[rev-vdW-DF2] tungsten sulfoselenide (WSeS) (P-6m2), chlorine incorporated on the sulfur sublattice (Cl_S), 1-in-8 replacement: substitution energy E_sub = 1.57 eV
[r2SCAN+SOC] Sr4Pd3Au5Sn2Ge6 (Fmm2) (remark: doubtful: it includes the strain energy of another functional's geometry): excess enthalpy over a mechanical mixture of P-4m2 Sr2Pd4SnGe3 and P-4m2 Sr2Au4SnGe3 = -0.207 meV atom⁻¹
[PET-OMAD-S+D3(BJ) (machine-learned potential)] Hg5S2Te3 (I-4m2): E_form = -0.10 eV per atom
[HSE06] Ca2N2I (010) surface (C2/c), film thickness 6.1 Å: calculated energy band gap = 0.00 eV
[r2SCAN] KBH4 (P42/nmc), (100) surface, 11.6 Å film: surface formation energy = 0.25 J/m^2
[HSE06] Sc2W2C3 (P-1), molybdenum incorporated on the tungsten sublattice (Mo_W), 1-in-10 replacement: average DOS within approximately ±0.4 eV of the Fermi level = 0.254 states/eV per atom
[HSE06] AuSn2Sb (R-3m), neutral Sb-on-Au antisite, 28-atom cell, from the pure elements (remark: doubtful: it includes the strain energy of another functional's geometry): formation energy = 0.25 eV
[rMS-RPBEl] RbFeO6I (11-20) surface (P312), film thickness 10.1 Å (remark: doubtful: it includes the strain energy of another functional's geometry): surface formation energy = 0.57 J/m^2
[rev-vdW-DF2] HfZr4Se7Te3 (P3m1): average DOS within approximately ±0.4 eV of the Fermi level = 0.245 states/eV per atom
[r2SCAN] Cu2Al2S3Se (C2), manganese incorporated on the copper sublattice (Mn_Cu), 1-in-8 replacement: lattice parameter along the a axis = 11.88 angstrom, unit cell dimension b = 5.396 angstrom, c lattice constant = 5.399 angstrom, mean distance between the dopant and its 4 nearest neighbours = 2.407 angstrom, volume change per atom = 1.075 %
[r2SCAN+rVV10] iron dititanate (FeTi2O5) (P-1) (remark: doubtful): calculated maximum bandgap in the neighbourhood of the Fermi energy = 0.960 eV
[vdW-DF] K4Li3AgSe4 (I-42m) (remark: doubtful): hole eff. mass (directional harmonic avg.) = 0.772 m₀
[rVV10] PtV2Se6 (C2/m) (remark: without LO-TO splitting): maximum zone-center phonon frequency (no LO-TO splitting) = 297 1/cm
[DD-RSH-CAM] LiO (P-6m2), neutral O vacancy, 48-atom cell: calculated maximum bandgap in the neighbourhood of the Fermi energy = 7.361 eV, calculated ε(lowest unoccupied) − ε(highest occupied) = 7.361 eV; vs lab value: undoped LiO (P63/mmc): optical gap = 3.0 eV (powder, 295 K, UV/Vis diffuse reflectance)
[r2SCAN] YCo2Si2 (100) surface (I4/mmm), film thickness 3.8 Å: work function = 4.22 eV
[r2SCAN-L] Ca2MgCu2 (P-3m1), neutral copper-site vacancy (V_Cu), 30 atoms per supercell, pure elements as reference (remark: doubtful: it includes the strain energy of another functional's geometry): formation energy = 0.21 eV
[HSE06] ScHf2Si2 (P4/mbm) (remark: doubtful: it includes the strain energy of another functional's geometry): E_form = -0.80 eV per atom
[mBEEF] WSnS3Se (110) surface (Imm2), film thickness 5.1 Å: work function = 5.44 eV
[LDA] CsNaHgF6 (11-20) surface (P312), film thickness 8.9 Å: electron affinity = 7.84 eV
[MS0] CaCo2Si2, film, in (100) orientation,, ≈10-Å-thick layer: work function = 3.99 eV
[r2SCAN] Ga5AlN5As (Cm), neutral gallium-site vacancy (V_Ga) (site 1 of 5), 36 atoms per supercell: largest displacement of a host atom = 0.472 angstrom
[PBEsol] MgCu2SnSe4 (I-42m), neutral Se vacancy, 32-atom cell, from the pure elements: formation energy = 1.54 eV
[r2SCAN] MgSc4ZnO8 (R3m), indium incorporated on the zinc sublattice (In_Zn), 1-in-4 replacement: lattice parameter along the a axis = 6.233 angstrom, c lattice constant = 14.97 angstrom, mean distance between the dopant and its 4 nearest neighbours = 2.185 angstrom, volume change per atom = 1.629 %
[WC] LiPd2 (Fd-3m), neutral palladium on the lithium site (Pd_Li), 24-atom cell, Li-rich growth conditions (remark: doubtful: it includes the strain energy of another functional's geometry): formation energy = 1.78 eV